First-principles data

When MgS [P42/mnm] (-2% biaxial strain in the (110) plane) is calculated with r2SCAN, the length of lattice vector a is 6.812 angstrom, the unit-cell edge length c is 3.978 angstrom, the theoretical density is 2.030 g/cm^3, the mean distance to the closest neighbouring atom is 2.405 angstrom, the d_min(S–first shell) is 2.395 angstrom and the longest S–neighbour distance in the first coordination sphere is 2.452 angstrom. Measurements on unstrained MgS (cubic, Fm-3m) find a density of 2.68 g/cm³ (theoretical density). We ran r2SCAN on CaBi [P63/mmc] (biaxial ε_∥ = +1.6%, (0001) plane) and found that its length of lattice vector a is 4.974 angstrom, its unit-cell edge length c is 6.680 angstrom, its theoretical density is 5.779 g/cm^3, its mean distance to the closest neighbouring atom is 3.322 angstrom, its d_min(Ca–first shell) is 3.322 angstrom and its longest Ca–neighbour distance in the first coordination sphere is 3.322 angstrom. When Al4CO4 [Cmc21] (+1% [010] uniaxial strain) is calculated with r2SCAN, the length of lattice vector a is 5.725 angstrom, the b is 8.624 angstrom, the unit-cell edge length c is 9.068 angstrom, the theoretical density is 2.729 g/cm^3, the mean distance to the closest neighbouring atom is 1.801 angstrom and the d_min(C–first shell) is 1.897 angstrom. Measurements on Al4CO4 (Cmc21) find a = 5.76, b = 8.537, c = 9.121 Å (diffraction, on the paper's own axes). When ScGaAl2N4 [Cmmm] (+1% biaxial strain in the (100) plane) is calculated with r2SCAN, the length of lattice vector a is 5.932 angstrom, the b is 8.508 angstrom, the unit-cell edge length c is 3.032 angstrom, the theoretical density is 4.876 g/cm^3, the mean distance to the closest neighbouring atom is 2.103 angstrom and the d_min(Al–first shell) is 2.121 angstrom. When Li3TaO4 [C2/m] is calculated with HSE06, the length of lattice vector a is 9.875 angstrom, the b is 3.044 angstrom, the unit-cell edge length c is 5.117 angstrom, the theoretical density is 5.891 g/cm^3, the mean distance to the closest neighbouring atom is 1.979 angstrom and the angle β between the conventional lattice vectors a and c is 103.1 degrees. When Sc2SbSe [P-6m2] is calculated with r2SCAN, the length of lattice vector a is 4.008 angstrom, the unit-cell edge length c is 6.730 angstrom, the theoretical density is 5.155 g/cm^3 and the mean distance to the closest neighbouring atom is 2.847 angstrom. When tetragonal MnN (biaxial ε_∥ = +2.4%, (001) plane) is calculated with r2SCAN, the length of lattice vector a is 3.048 angstrom, the unit-cell edge length c is 4.099 angstrom, the theoretical density is 6.013 g/cm^3, the mean distance to the closest neighbouring atom is 2.050 angstrom, the d_min(Mn–first shell) is 2.050 angstrom and the longest Mn–neighbour distance in the first coordination sphere is 2.155 angstrom. As measured, unstrained MnN (I4/mmm) has a = 2.994, c = 4.175 Å (synchrotron powder X-ray diffraction). When SrMg6Ga2 [P4/mmm] is calculated with r2SCAN, the length of lattice vector a is 4.548 angstrom, the unit-cell edge length c is 10.22 angstrom, the theoretical density is 2.930 g/cm^3, the mean distance to the closest neighbouring atom is 2.892 angstrom and the average distance from Ga to its 5 nearest neighbors is 2.733 angstrom. When MgCd2S2Se [I-4m2] (biaxial ε_∥ = +2.4%, (001) plane) is calculated with r2SCAN, the length of lattice vector a is 4.278 angstrom, the unit-cell edge length c is 16.88 angstrom, the theoretical density is 4.218 g/cm^3, the mean distance to the closest neighbouring atom is 2.533 angstrom, the d_min(Mg–first shell) is 2.472 angstrom and the longest Mg–neighbour distance in the first coordination sphere is 2.472 angstrom. When Ti3S2Te4 [P3m1] (under 6 GPa pressure) is calculated with r2SCAN+rVV10, the length of lattice vector a is 3.543 angstrom, the unit-cell edge length c is 18.07 angstrom, the theoretical density is 6.072 g/cm^3, the mean distance to the closest neighbouring atom is 2.572 angstrom, the d_min(Ti–first shell) is 2.388 angstrom and the longest Ti–neighbour distance in the first coordination sphere is 2.706 angstrom. When BaVNiP2 [I-4m2] is calculated with r2SCAN, the length of lattice vector a is 3.904 angstrom, the unit-cell edge length c is 12.78 angstrom, the theoretical density is 5.266 g/cm^3 and the mean distance to the closest neighbouring atom is 2.527 angstrom. We ran r2SCAN on ordered HgSe0.5Te0.5 [P3m1] (+0.75% [1-100] uniaxial strain) and found that its length of lattice vector a is 4.531 angstrom, its unit-cell edge length c is 14.75 angstrom, its theoretical density is 7.744 g/cm^3, its mean distance to the closest neighbouring atom is 2.737 angstrom, its d_min(Se–first shell) is 2.676 angstrom and its longest Se–neighbour distance in the first coordination sphere is 2.736 angstrom. When AgCuCdGeSe4 [I-4] is calculated with r2SCAN, the length of lattice vector a is 5.888 angstrom, the unit-cell edge length c is 11.39 angstrom, the theoretical density is 5.655 g/cm^3 and the mean distance to the closest neighbouring atom is 2.465 angstrom. When LaZn2HgSi [Fmm2] is calculated with r2SCAN, the length of lattice vector a is 6.046 angstrom, the b is 6.053 angstrom, the unit-cell edge length c is 11.10 angstrom, the theoretical density is 8.148 g/cm^3, the mean distance to the closest neighbouring atom is 2.697 angstrom and the average distance from Zn to its 4 nearest neighbors is 2.602 angstrom. We ran r2SCAN on half-Heusler ZrCoAs and found that its length of lattice vector a is 5.803 angstrom, its theoretical density is 7.649 g/cm^3, its mean distance to the closest neighbouring atom is 2.513 angstrom, its d_min(Zr–first shell) is 2.513 angstrom and its longest Zr–neighbour distance in the first coordination sphere is 2.513 angstrom. We ran rev-vdW-DF2 on CsHSe [Pm] and found that its length of lattice vector a is 4.026 angstrom, its b is 4.634 angstrom, its unit-cell edge length c is 4.571 angstrom, its theoretical density is 4.146 g/cm^3, its mean distance to the closest neighbouring atom is 2.043 angstrom and its angle β between the conventional lattice vectors a and c is 91.21 degrees.